Computed values

Al$_{2}$InSc$_{3}$N$_{6}$ [C2] | rev-vdW-DF2 | electron effective mass m* 0.47 m₀
Nb2O5 [Pmmn] | PBE | ΔE$_{f}$ -2.64 eV per atom; vs lab value: Nb2O5 (phase not stated): formation enthalpy -1910 kJ/mol, or -2.83 eV/atom (298 K)
In$_{9}$Co$_{4}$Y$_{11}$ [Cmmm] | PBE | lattice parameter a 14.46 Å | cell length b 21.65 Å | lattice parameter c 3.638 Å; vs lab value: a = 14.386, b = 21.576, c = 3.628 Å (295 K, powder X-ray diffraction, on the paper's own axes)
FeS [P6$_{3}$/mmc], at 2 GPa | PBEsol (remark: doubtful) | electronic density of states near the Fermi level (within about 0.2 eV) 0.974 states/eV per atom | average Fermi velocity 2.746 10⁵ m/s
ordered CdTe$_{0.25}$S$_{0.75}$ [P-43m], +0.8% uniaxial strain along [111] | LDA | electron effective mass m* 0.07 m₀
ordered Zr$_{0.5}$Ti$_{0.5}$TaSi$_{2}$ [Pmm2] | AM05 | electronic density of states near the Fermi level (within about 0.2 eV) 0.502 states/eV per atom
PdBa$_{2}$O$_{3}$ [Immm], +3% biaxial strain in the (001) plane | r2SCAN | atomic volume 18.3 Å³ per atom; vs lab value: unstrained PdBa2O3 (Immm): volume 17.39 Å³/atom (diffraction)
ordered In$_{0.5}$Ga$_{0.5}$P$_{0.25}$Sb$_{0.75}$ [Amm2], +2.4% biaxial strain in the (001) plane, other dimensions held | PBE+D3 | strain energy 10.12 meV/atom | average of the two in-plane principal stresses (tension taken as positive) 2.350 GPa
ErNi9P5 [P63/mmc] | PBE | atomic volume 12.8 Å³ per atom
PbSb$_{2}$O$_{6}$ [R-3m], at 4.5 GPa | PET-OMat-S (machine-learned potential) | atomic volume 13.0 Å³ per atom; vs lab value: PbSb2O6 (P-31m) at ambient pressure: volume 14.54 Å³/atom (diffraction)
diamond cubic Si [Fd-3m] | SCC-DFTB (tight binding) | theoretical electronic band gap 1.27 eV; vs lab value: band gap 1.12 eV (diamond structure)
Pb$_{4}$C$_{3}$Ge [P-43m], -0.75% uniaxial strain along [110] | PBE | electronic density of states near the Fermi level (within about 0.2 eV) 0.202 states/eV per atom | strain energy 0.393 meV/atom | stress along the uniaxial loading direction (positive for tension) -0.666 GPa
Ga4TeSe3 [P3m1] | GLLB-SC | harmonic average of the effective mass of holes over crystal directions 0.195 m₀
Nb$_{2}$Zr$_{4}$CN$_{5}$ [P-3m1] | LDA | electronic density of states near the Fermi level (within about 0.4 eV) 0.283 states/eV per atom
Bi$_{3}$Sb [R3m], +1.5% biaxial strain in the (0001) plane, other dimensions held | PET-OMAD-S (machine-learned potential) | strain energy 4.464 meV/atom | average of the two in-plane principal stresses (tension taken as positive) 1.373 GPa
HfSTe, isolated sheet | r2SCAN (remark: doubtful) | valence band maximum below the vacuum level 4.83 eV
Ni5ZnO8 [F-43m] | PBE+U | lattice parameter a 8.299 Å
zinc-blende GaAs [F-43m] | GW (G0W0@PBE) | theoretical electronic band gap 0.60 eV; vs lab value: band gap 1.43 eV (bulk)
hexagonal BN, at 1 GPa | PBE (remark: doubtful) | harmonic average of the effective mass of holes over crystal directions 0.920 m₀
GeSi$_{5}$ [Cm], +1.2% biaxial strain in the (001) plane | PBEsol | strain energy 3.603 meV/atom | average of the two in-plane principal stresses (tension taken as positive) 2.165 GPa
Ti$_{3}$WSe$_{3}$Te$_{5}$ [P3m1], on the lattice of WMo3Se3Te5 | PBE | electronic density of states near the Fermi level (within about 0.4 eV) 0.621 states/eV per atom
PdNiGeSi [Pm] | PET-OMat-S (machine-learned potential) | incompressibility 135 GPa
ordered Sc$_{0.5}$In$_{0.5}$N [R-3m], +1.5% uniaxial strain along [0001] | r2SCAN | theoretical minimum direct band gap 2.867 eV
γ-Nb$_{4}$N$_{3}$ [I4/mmm], +3% biaxial strain in the (100) plane | PBEsol | atomic volume 12.3 Å³ per atom